First-principles data

compound & space group & case & theory & remark & result & observed \\
\hline
Co7Cu3 & P3m1 & - & PET-OMat-S (machine-learned potential) & - & lowest zone-center optical phonon frequency (negative if imaginary) 37.95 cm^-1 & - \\
Al2 As3 Ga4 P3 & #156 & on the lattice of In4Al2P3As3 & PBEsol0 & - & calculated minimum direct energy gap 1.265 eV & - \\
C1 N1 V2 & #123 & -0.8% biaxial strain in the (110) plane & GFN1-xTB (tight binding) & - & strain energy 1.031 meV atom⁻¹; average in-plane stress (σ_xx + σ_yy)/2 (tensile > 0) -3.414 GPa & - \\
TaTeSe & - & sheet, +0.8% uniaxial strain in its plane, at right angles to a shortest lattice vector & r2SCAN meta-GGA & - & density of states within about 0.2 eV of the Fermi energy 0.843 states/eV per atom; strain energy 0.478 meV atom⁻¹; uniaxial membrane stress (negative in compression) 0.662 N/m & - \\
Al3 Ga2 In2 Sb7 & #119 & - & PET-OMAD-S (machine-learned potential) & - & bulk modulus B_0 46 GPa & - \\
Li2TaNbO6 & Fm-3m & - & WC & - & conduction-band effective mass 0.38 m0 & - \\
Ag3 La1 Si2 & #191 & - & PET-MAD-S 1.6 (machine-learned potential) & - & lowest zone-center optical phonon frequency (negative if imaginary) -57.72 cm^-1 & - \\
Cl1 Na1 O6 Sr2 & #225 & - & MACE-MPA-0 (machine-learned potential) & - & atomic volume 12.2 Å³ per atom & - \\
Cd1 Mg2 O4 Sn1 & #107 & - & DFT (PBEsol) & - & ΔH_f -1.77 eV/atom & - \\
In2S3 & Cc & - & DFT (PBEsol) & - & atomic volume 25.3 Å³ per atom & In2S3 (R-3c): volume = 21.83 Å³/atom (diffraction) \\
antifluorite dimagnesium stannide & - & on the lattice of Mg2Pb & vdW-DF2 & - & density of states within about 0.2 eV of the Fermi energy 0.158 states/eV per atom; average electron speed at the Fermi level 5.845 10⁵ m/s & - \\
Ca1 Ga2 & #194 & +1% biaxial strain in the (0001) plane & DFT (PBEsol) & - & density of states within about 0.2 eV of the Fermi energy 0.133 states/eV per atom; strain energy 1.736 meV atom⁻¹; average in-plane stress (σ_xx + σ_yy)/2 (tensile > 0) 1.318 GPa & - \\
Au1 C4 Ir1 Rb4 & #164 & - & optB88-vdW & - & conduction-band effective mass 0.26 m0 & - \\
C1 N1 Ta1 Ti1 & #160 & - & DFT (PBEsol) & - & ΔH_f -1.25 eV/atom & - \\
O10 Ta3 V1 & #38 & - & PET-OMat-S (machine-learned potential) & without LO-TO splitting & ω_max(Γ) 1004 cm^-1 & - \\
rhombohedral bismuth iron oxide & - & -0.75% biaxial strain in the (0001) plane & SevenNet-l3i5 (machine-learned potential) & - & atomic volume 12.8 Å³ per atom & unstrained BiFeO3 (R3c): volume = 12.40 Å³/atom (10 K, diffraction) \\
ScCoSi & Pnma & - & DFT (PBE) & - & calculated band gap E_g 0.00 eV & - \\
dibismuth tritelluride & #166 & +0.8% biaxial strain in the (0001) plane & GFN1-xTB (tight binding) & - & strain energy 0.524 meV atom⁻¹; average in-plane stress (σ_xx + σ_yy)/2 (tensile > 0) 0.336 GPa & - \\
ZnSnN2 & P-6m2 & - & PBE+D3(BJ) & - & density of states within about 0.2 eV of the Fermi energy 0.258 states/eV per atom; average electron speed at the Fermi level 2.939 10⁵ m/s & - \\
C & Fd-3m & -1.5% uniaxial strain along [110] & r2SCAN meta-GGA & - & lowest zone-center optical phonon frequency (negative if imaginary) 1322 cm^-1; direction-averaged optical dielectric constant 5.761; polarization-averaged long-wavelength refractive index 2.400 & unstrained C (diamond, Fd-3m): electronic permittivity = 5.76, refractive index = 2.419 (visible) \\
Co1 Cu2 Ni1 & #156 & -1% biaxial strain in the (0001) plane & DFT (PBE) & - & magnetic moment per atom 0.53 Bohr magnetons per atom & - \\
Ge1 N4 Si1 Sn2 & #26 & - & DFT (PBEsol) & doubtful & harmonic average of the effective mass of holes over crystal directions 0.443 m0 & - \\
B2 S2 Te1 & #109 & at 4.5 GPa & WC & - & harmonic average of the effective mass of holes over crystal directions 0.425 m0 & - \\
As1 Mg1 O6 V1 & #8 & -0.75% uniaxial strain along [001] & r2SCAN meta-GGA & - & strain energy 0.325 meV atom⁻¹; longitudinal stress in uniaxial tension (+) or compression (−) -0.769 GPa & - \\